Calculated properties

ordered Hf0.25Ti0.75S2 (Cmmm) was studied in GGA-PBE, where its volumetric mass density equals 3.892 g/cm3, its mean distance to the closest neighbouring atom equals 2.389 Å, its unit-cell parameter a equals 8.400 Å, its lattice parameter b equals 8.417 Å, its c-axis length equals 6.982 Å and its mean bond length at the S site for 3-fold coordination equals 2.455 Å.

Within GGA-PBE, Rb4MoSe3S (R3m) is found to have a volumetric mass density of 3.482 g/cm3, a mean distance to the closest neighbouring atom of 2.867 Å, a unit-cell parameter a of 9.878 Å, a c-axis length of 11.97 Å, an average nearest-neighbor distance for sulfur atoms of 2.286 Å and an average nearest-neighbor distance for selenium atoms of 2.468 Å.

ordered Mg0.3Cd0.5Zn0.2S0.6Se0.4 (P1) was studied in r²SCAN, where its volumetric mass density equals 4.310 g/cm3, its mean distance to the closest neighbouring atom equals 2.458 Å, its unit-cell parameter a equals 7.080 Å, its lattice parameter b equals 7.083 Å, its c-axis length equals 10.96 Å and its mean bond length at the Cd site for 4-fold coordination equals 2.598 Å.

KCrSbAsS7 (P1) was studied in GGA-PBEsol, where its volumetric mass density equals 3.117 g/cm3, its mean distance to the closest neighbouring atom equals 2.359 Å, its unit-cell parameter a equals 6.314 Å, its lattice parameter b equals 6.616 Å, its c-axis length equals 6.660 Å and its mean bond length at the As site for 4-fold coordination equals 2.203 Å.

Within PBE+D3(BJ), ordered Mg0.5Cd0.5I2 (P2_1/m) is found to have a volumetric mass density of 4.488 g/cm3, a mean distance to the closest neighbouring atom of 2.763 Å, a unit-cell parameter a of 8.655 Å, a lattice parameter b of 4.335 Å, a c-axis length of 13.42 Å and a conventional unit-cell parameter β of 108.8 degrees.

Within GGA-PBEsol, K6MnCl8 (Fm-3m) is found to have a volumetric mass density of 2.049 g/cm3, a mean distance to the closest neighbouring atom of 2.829 Å, a unit-cell parameter a of 12.29 Å and a mean bond length at the K site for 6-fold coordination of 3.103 Å.

Within GGA-PBE, InGa3O6 (R3) is found to have a volumetric mass density of 6.462 g/cm3, a mean distance to the closest neighbouring atom of 1.975 Å, a unit-cell parameter a of 5.189 Å, a c-axis length of 13.88 Å and a mean bond length at the Ga site for 6-fold coordination of 2.040 Å.

Within GGA-PBE, GeSi5P4N4 (Pm) is found to have a volumetric mass density of 2.982 g/cm3, a mean distance to the closest neighbouring atom of 1.904 Å, a unit-cell parameter a of 8.629 Å, a lattice parameter b of 3.312 Å, a c-axis length of 8.705 Å and a conventional unit-cell parameter β of 118.4 degrees.

Within GGA-PBE, Sr2SeS (P4/mmm) is found to have a volumetric mass density of 4.017 g/cm3, a mean distance to the closest neighbouring atom of 3.093 Å, a mean bond length at the S site for 6-fold coordination of 3.093 Å and a mean bond length at the Se site for 6-fold coordination of 3.093 Å.

Within GGA-PBEsol, Pb3Sn (C2/m) is found to have a volumetric mass density of 10.52 g/cm3 and a mean bond length at the Pb site for 12-fold coordination of 3.470 Å.

Within PBE+D3(BJ), BiSbAs2SeTe5 (Cm) is found to have a volumetric mass density of 6.759 g/cm3, a mean distance to the closest neighbouring atom of 2.846 Å, a unit-cell parameter a of 19.84 Å, a lattice parameter b of 4.147 Å, a c-axis length of 7.192 Å and a conventional unit-cell parameter β of 96.16 degrees.

Within GGA-PBEsol, TcNi (P4/mmm) is found to have a volumetric mass density of 10.72 g/cm3, a mean distance to the closest neighbouring atom of 2.539 Å, a mean bond length at the Tc site for 12-fold coordination of 2.580 Å and a mean bond length at the Ni site for 12-fold coordination of 2.580 Å.

Ga2ScAlO6 (R3) was studied in GGA-PBEsol, where its volumetric mass density equals 5.181 g/cm3, its mean distance to the closest neighbouring atom equals 1.922 Å, its unit-cell parameter a equals 5.021 Å, its c-axis length equals 13.54 Å, its mean bond length at the Al site for 6-fold coordination equals 1.928 Å and its mean bond length at the Sc site for 6-fold coordination equals 2.113 Å.

ordered In0.5Al0.25Ga0.25P0.75As0.25 (Cm) was studied in GGA-PBE, where its volumetric mass density equals 4.241 g/cm3, its mean distance to the closest neighbouring atom equals 2.459 Å, its unit-cell parameter a equals 8.177 Å, its lattice parameter b equals 8.148 Å, its c-axis length equals 5.808 Å and its conventional unit-cell parameter β equals 90.01 degrees.

Within GGA-PBE, ilmenite-type TiCoO3 is found to have a volumetric mass density of 4.961 g/cm3, a mean distance to the closest neighbouring atom of 1.919 Å, a unit-cell parameter a of 5.065 Å, a c-axis length of 13.99 Å and a mean bond length at the Co site for 6-fold coordination of 2.097 Å. In the lab, it shows a density of 4.987 g/cm³ and a = 5.064, c = 13.908 Å (ilmenite, 150 K, neutron powder diffraction).

Within GGA-PBE, Hf2ZrSnO8 (Pm) is found to have a volumetric mass density of 8.319 g/cm3, a mean distance to the closest neighbouring atom of 2.049 Å, a unit-cell parameter a of 5.337 Å, a lattice parameter b of 3.581 Å, a c-axis length of 7.258 Å and a conventional unit-cell parameter β of 90.07 degrees.